ordered TaSi0.75Ge0.25S (I-42m) was studied in rVV10, where its volume equals 16.3 Å³ per atom. Within DFT-HSE06, CaRu2GeP (Fmm2) is found to have a volume of 16.8 Å³ per atom. ordered Cs0.5K0.5SbS0.5Se1.5 (P1) was studied in GAM, where its volume equals 40.5 Å³ per atom. Within PET-MAD-S 1.6 (machine-learned potential), ordered RuRh2In2.5Ga0.5 (I4mm) is found to have a volume of 16.0 Å³ per atom. ordered Cd0.5Zn0.5Te (Pmm2) (-1% biaxial strain in the (001) plane) was studied in DFT-HSE06, where its volume equals 31.8 Å³ per atom. Rb2InScS4 (P2/m) was studied in r2SCAN+D3(BJ)-ATM, where its volume equals 24.6 Å³ per atom. Within optB88-vdW, 3R graphite (C) (at 4.5 GPa) is found to have a volume of 8.1 Å³ per atom. Measurements on C (R-3m) at ambient pressure find a volume of 8.74 Å³/atom (diffraction). YScCu2O2Te2 (P4mm) was studied in DFT-r2SCAN, where its volume equals 17.7 Å³ per atom.